Compound & Symmetry & System & measured & Theory & Remark & Average volume per atom [Å³/atom] \\
\hline
Cd$_2$SeTe & No. 26 & - & - & GGA-PBEsol & - & 31.1 \\
dhcp aluminum & - & (0001)-plane biaxial strain: +3% & unstrained Al (Fm-3m): volume 16.60 Å³/atom (diffraction) & revPBE & - & 16.9 \\
Ca$_3$CdCu$_2$O$_6$ & No. 10 & - & - & DFT-LDA & - & 12.0 \\
Co2OS & P-6m2 & at 5 GPa & - & GGA-PBE & - & 10.2 \\
In$_2$Al$_2$N$_3$As & No. 8 & uniaxially strained by -1.2% along [010] & - & PET-OMAD-S (machine-learned potential) & - & 15.2 \\
monoclinic BaBiO3 & C2/m & - & volume 16.35 Å³/atom (diffraction) & RPBE & - & 18.1 \\
SrZrZn$_4$Si$_4$ & No. 99 & - & - & SevenNet-l3i5 (machine-learned potential) & doubtful: it relaxed to a cell whose proportions differ from the given one's by over 8% & 18.2 \\
YP$_2$ & No. 191 & - & - & PET-OMat-S (machine-learned potential) & - & 18.6 \\
zinc-blende ZnS & - & (111)-plane biaxial strain: -1% & unstrained ZnS (F-43m): volume 19.84 Å³/atom (diffraction) & WC & - & 19.5 \\
ZrHf2SiO8 & P2 & - & - & GGA-PBE & - & 11.2 \\
CsRbCd2F6 & Fm-3m & -1% uniaxial strain along [111] & - & GGA-PBE & - & 18.6 \\
Cs$_4$CrPtF$_{12}$ & No. 166 & - & - & PET-OMat-S (machine-learned potential) & - & 21.7 \\
CuAu-ordered InGaSb2 & P-4m2 & - & - & GGA-PBEsol & - & 31.4 \\
palladium ditelluride (PdTe$_2$) & No. 164 & uniaxially strained by -2% along [1$\bar{1}$00] & unstrained PdTe2 (P-3m1): volume 23.90 Å³/atom (113 K, diffraction) & r²SCAN & - & 24.9 \\
HfSnO$_4$ & No. 115 & - & - & CHGNet 0.3.0 (machine-learned potential) & - & 11.6 \\
Ba$_2$ZrTiO$_6$ & No. 123 & - & - & GGA-PBE & - & 14.1 \\
PbSiCl$_6$ & No. 5 & - & - & PBE+D3(BJ) & - & 28.0 \\
CoNi$_3$Ge$_2$Si$_2$ & No. 6 & (001)-plane biaxial strain: +1.2% & - & GGA-PBEsol & - & 12.5 \\
GeSiO$_4$ & No. 3 & - & - & GGA-PBEsol & - & 13.2 \\
cubic CsCdCl3 & Pm-3m & +3% biaxial strain in the (001) plane & unstrained CsCdCl3 (Pm-3m): volume 28.12 Å³/atom (diffraction) & PET-OMAD-S+D3(BJ) (machine-learned potential) & - & 28.5 \\
Co$_2$Ni$_2$SnSi$_7$ & No. 42 & - & - & GGA-PBE & - & 14.0 \\
TiSi$_3$O$_8$ & No. 166 & (11$\bar{2}$0)-plane biaxial strain: -0.75% & - & GGA-PBEsol & - & 18.6 \\
murdochite-type Ni$_6$MnO$_8$ & - & - & volume 9.60 Å³/atom (diffraction) & r²SCAN & not the ground state & 9.7 \\
MgSn5O6 & P4mm & +1.6% biaxial strain in the (001) plane & - & PBE+D3(BJ) & - & 17.6 \\